First-principles data

We ran r2SCAN+rVV10 on YAsS [Cmce] and found that its calculated band-gap energy is 0.00 eV. When zinc telluride (ZnTe) is calculated with HSE06, the calculated band-gap energy is 2.32 eV. When it is measured, the band gap is 2.3 eV (bulk). We ran DD-RSH-CAM with spin-orbit coupling on Mg3Sr2Se5 [C2/m] and found that its calculated band-gap energy is 3.46 eV. When indium arsenide (InAs) is calculated with r2SCANh, the calculated band-gap energy is 0.53 eV. Experimentally, it has a band gap of 0.35 eV (298 K). When PaInO4 [P2/c] is calculated with DD-r2SCANH with spin-orbit coupling, the calculated band-gap energy is 4.99 eV. When Gd2KH2S2 [P6_3/mmc] is calculated with r2SCAN, the calculated band-gap energy is 0.00 eV. We ran r2SCAN on CdMg6O7 [R-3m] and found that its calculated band-gap energy is 3.19 eV. We ran r2SCAN on Li5CuO4 [C2/m] and found that its calculated band-gap energy is 1.31 eV. When radium carbonate (RaCO3) [Pnma] is calculated with HSE06, the calculated band-gap energy is 6.29 eV. When ZrBa2Se2S2 [Pbam] is calculated with HSE06, the calculated band-gap energy is 2.20 eV. We ran r2SCAN+rVV10 on lithium thiogallate (LiGaS2) [I-42d] and found that its calculated band-gap energy is 3.63 eV. Experimentally, LiGaS2 (Pna21) has an optical gap of 4.02 eV (at 80 K, from a Tauc plot of absorption, on a single crystal). When Sr2TaN3 [C2/c] is calculated with HSE06, the calculated band-gap energy is 3.52 eV.